Simulation summary

When the calcium copper manganese oxide CaCuMn2O6 (space group C2/m) is calculated with r²SCAN+U, the site magnetic moment (max.) is 2.62 μ_B, the saturation magnetization is 0.00 T and the energy advantage of parallel spin alignment over the best alternative arrangement is -33.2 meV per magnetic atom.
When the gallium vanadium fluoride GaVF6 (space group R-3) is calculated with r²SCAN+rVV10 (remark: the magnetic order is undecided), the site magnetic moment (max.) is 1.54 μ_B, the saturation magnetization is 0.25 T and the energy advantage of parallel spin alignment over the best alternative arrangement is 0.0 meV per magnetic atom.
We ran r²SCAN+D4 on Ce2SeF4 (space group R-3m) (remark: the magnetic order is undecided) and found that its site magnetic moment (max.) is 0.95 μ_B and its saturation magnetization is 0.00 T.
When the magnesium iridium oxide MgIrO4 (space group P2_1/c) is calculated with r²SCAN, the site magnetic moment (max.) is 0.76 μ_B, the saturation magnetization is 0.00 T, the Fermi-level spin polarization magnitude is 0.00 % and the energy advantage of parallel spin alignment over the best alternative arrangement is -73 meV per magnetic atom.
We ran r²SCAN on the scandium iron silicide ScFe2Si2 (space group Pbcm) and found that its site magnetic moment (max.) is 2.20 μ_B, its saturation magnetization is 0.00 T and its energy advantage of parallel spin alignment over the best alternative arrangement is -94 meV per magnetic atom.
We ran r²SCAN+U on trirutile Ta2CoO6 and found that its site magnetic moment (max.) is 2.63 μ_B, its saturation magnetization is 0.00 T and its energy advantage of parallel spin alignment over the best alternative arrangement is -3 meV per magnetic atom.
We ran r²SCAN+U on CuFeO3 (space group R-3) and found that its site magnetic moment (max.) is 3.82 μ_B, its saturation magnetization is 0.72 T and its energy advantage of parallel spin alignment over the best alternative arrangement is -255 meV per magnetic atom.
When MnNiO2F2 (space group P2/c) is calculated with r²SCAN+U, the site magnetic moment (max.) is 2.51 μ_B, the saturation magnetization is 0.00 T and the energy advantage of parallel spin alignment over the best alternative arrangement is -18 meV per magnetic atom.
We ran r²SCAN on Heusler FeCo2Si and found that its site magnetic moment (max.) is 3.10 μ_B and its saturation magnetization is 1.59 T. In the lab, it shows an ordered moment of 2.6 μB (L2_1 full Heusler, for Fe, 300 K, XMCD at L2) and a saturation magnetisation of 1.546 T (bulk).
When the Pt-Au compound Pt3Au2 (space group R-3m) is calculated with r²SCAN (remark: the magnetic order is undecided), the site magnetic moment (max.) is 0.40 μ_B, the saturation magnetization is 0.00 T, the Fermi-level spin polarization magnitude is 0.00 % and the energy advantage of parallel spin alignment over the best alternative arrangement is -2 meV per magnetic atom.
When Fe5Co6Si (space group Immm) is calculated with r²SCAN, the site magnetic moment (max.) is 3.14 μ_B, the saturation magnetization is 2.18 T, the Fermi-level spin polarization magnitude is 4 % and the energy advantage of parallel spin alignment over the best alternative arrangement is 158 meV per magnetic atom.
When Sc7Ru2Te2 (space group Imm2) is calculated with HSE (remark: the magnetic order is undecided), the site magnetic moment (max.) is 0.34 μ_B, the saturation magnetization is 0.07 T and the energy advantage of parallel spin alignment over the best alternative arrangement is 5 meV per magnetic atom.
We ran r²SCAN+U on Mn2FeTaO6 (space group R3) and found that its site magnetic moment (max.) is 4.15 μ_B, its saturation magnetization is 0.51 T and its energy advantage of parallel spin alignment over the best alternative arrangement is -114 meV per magnetic atom.
When NiZnSi2O6 (space group C2/c) is calculated with r²SCAN, the site magnetic moment (max.) is 1.68 μ_B, the saturation magnetization is 0.00 T and the energy advantage of parallel spin alignment over the best alternative arrangement is -1 meV per magnetic atom.
We ran r²SCAN on the thulium manganese germanide Tm2Mn3Ge5 (space group P4/mnc) (remark: 4f moments left out) and found that its site magnetic moment (max.) is 3.21 μ_B, its saturation magnetization is 0.19 T, its Fermi-level spin polarization magnitude is 14 % and its energy advantage of parallel spin alignment over the best alternative arrangement is -105 meV per magnetic atom.
We ran r²SCAN+rVV10 on the calcium arsenide Ca5As3 (space group P6_3/mcm) (remark: the magnetic order is undecided) and found that its site magnetic moment (max.) is 0.06 μ_B, its saturation magnetization is 0.05 T and its Fermi-level spin polarization magnitude is 3 %.
We ran r²SCAN on the nickel titanium oxide NiTi2O5 (space group Cmcm) and found that its site magnetic moment (max.) is 1.62 μ_B, its saturation magnetization is 0.00 T and its energy advantage of parallel spin alignment over the best alternative arrangement is -4 meV per magnetic atom.
We ran r²SCANh on the scandium vanadium oxide ScV2O6 (space group Cm) and found that its site magnetic moment (max.) is 0.70 μ_B, its saturation magnetization is 0.00 T and its energy advantage of parallel spin alignment over the best alternative arrangement is -21 meV per magnetic atom.
We ran r²SCAN on the manganese boride Mn2B3 (space group Cmcm) (remark: the magnetic order is undecided) and found that its site magnetic moment (max.) is 2.81 μ_B, its saturation magnetization is 0.00 T, its Fermi-level spin polarization magnitude is 0.00 % and its energy advantage of parallel spin alignment over the best alternative arrangement is -5 meV per magnetic atom.
We ran r²SCAN on the Mn-Pd compound MnPd2 (space group Pnma) and found that its site magnetic moment (max.) is 4.16 μ_B, its saturation magnetization is 0.00 T, its Fermi-level spin polarization magnitude is 0.00 % and its energy advantage of parallel spin alignment over the best alternative arrangement is -87 meV per magnetic atom. In experiments on MnPd2 (Pnma), the ordered moment is 4 μB (orthorhombic, powder, for Mn, sample with 32 at% Mn, neutron diffraction).
When the silver mercury fluoride AgHgF6 (space group P-1) is calculated with r²SCAN, the site magnetic moment (max.) is 0.35 μ_B, the saturation magnetization is 0.00 T and the energy advantage of parallel spin alignment over the best alternative arrangement is -16 meV per magnetic atom.
We ran r²SCAN on the iron aluminum silicide Fe8Al2Si (space group C2/m) and found that its site magnetic moment (max.) is 2.68 μ_B, its saturation magnetization is 1.74 T, its Fermi-level spin polarization magnitude is 37 % and its energy advantage of parallel spin alignment over the best alternative arrangement is 42 meV per magnetic atom.
When Yb2(CN2)3 (space group R-3c) is calculated with r²SCAN, the site magnetic moment (max.) is 0.86 μ_B, the saturation magnetization is 0.14 T and the energy advantage of parallel spin alignment over the best alternative arrangement is 4 meV per magnetic atom.
We ran r²SCAN on the tantalum gallium carbide Ta3GaC (space group Pm-3m) and found that its site magnetic moment (max.) is 0.16 μ_B, its saturation magnetization is 0.20 T, its Fermi-level spin polarization magnitude is 4 % and its energy advantage of parallel spin alignment over the best alternative arrangement is 10 meV per magnetic atom.
When La2GeSi2 (space group Cmcm) is calculated with r²SCAN (remark: the magnetic order is undecided), the site magnetic moment (max.) is 0.13 μ_B, the saturation magnetization is 0.04 T and the Fermi-level spin polarization magnitude is 29 %.
When the barium thallium oxide Ba7Tl3O2 (space group Cmmm) is calculated with r²SCAN+rVV10, the site magnetic moment (max.) is 0.14 μ_B, the saturation magnetization is 0.02 T and the Fermi-level spin polarization magnitude is 29 %.
We ran r²SCAN on the Tb-Fe-Ga compound TbFe6Ga6 (space group Immm) (remark: 4f moments left out) and found that its site magnetic moment (max.) is 2.46 μ_B, its saturation magnetization is 0.83 T, its Fermi-level spin polarization magnitude is 45 % and its energy advantage of parallel spin alignment over the best alternative arrangement is 8 meV per magnetic atom.
We ran r²SCAN on the zirconium manganese silicide Zr3Mn4Si4 (space group Immm) and found that its site magnetic moment (max.) is 2.97 μ_B, its saturation magnetization is 0.00 T, its Fermi-level spin polarization magnitude is 0.00 % and its energy advantage of parallel spin alignment over the best alternative arrangement is -67 meV per magnetic atom.
We ran r²SCAN on the lithium vanadium fluoride Li2VF4 (space group Imma) and found that its site magnetic moment (max.) is 2.19 μ_B, its saturation magnetization is 0.00 T and its energy advantage of parallel spin alignment over the best alternative arrangement is -81 meV per magnetic atom.
We ran r²SCAN on the Y-Co-Cu compound Y4Co3Cu (space group Pmm2) and found that its site magnetic moment (max.) is 1.52 μ_B, its saturation magnetization is 0.00 T, its Fermi-level spin polarization magnitude is 0.00 % and its energy advantage of parallel spin alignment over the best alternative arrangement is -26 meV per magnetic atom.
When the bismuth copper iron oxide Bi2CuFeO6 (space group R3) is calculated with r²SCAN+U, the site magnetic moment (max.) is 3.78 μ_B and the saturation magnetization is 0.29 T.
When infinite-layer CuCaO2 is calculated with r²SCAN+U, the site magnetic moment (max.) is 0.55 μ_B and the saturation magnetization is 0.00 T. Experimentally, CuCaO2 (P4/mmm) has an ordered moment of 0.51 μB (for Cu).